First-principles data

Eliashberg theory (on r²SCAN's linear response, with PBEsol's spin-orbit correction) gives ScAu2 intermetallic (I4/mmm) a Sommerfeld coefficient γ (r2SCAN, SOC-corrected where applicable) of 2.82 mJ/(mol K²), an anisotropic Eliashberg Tc with the r2SCAN functional (incl. SOC correction, if any) of 0.0 K, an EPC constant λ of 0.19, an isotropic Eliashberg T_c (r2SCAN, SOC-corrected where applicable) of 0.0 K, a λ⟨ω²⟩ (r2SCAN, with any SOC correction) of 51 meV² and an ω_ln of 11.3 meV.
r²SCAN predicts that Mn6Fe7 intermetallic (R-3m) has a density of 7.17 g/cc, an energy relative to the most stable decomposition products of 35 meV per atom, an atomization energy per atom of 3.97 eV per atom and a DOS at E_F of 0.52 per eV per atom.
r²SCAN gives GeVO2 (R-3m) a bulk modulus B_0 of 129 GPa.
rev-vdW-DF2 gives diyttrium carbide electride (R-3m) an atomic volume of 23 Å^3/atom. Experimentally, it has a volume of 22.71 Å³/atom (diffraction).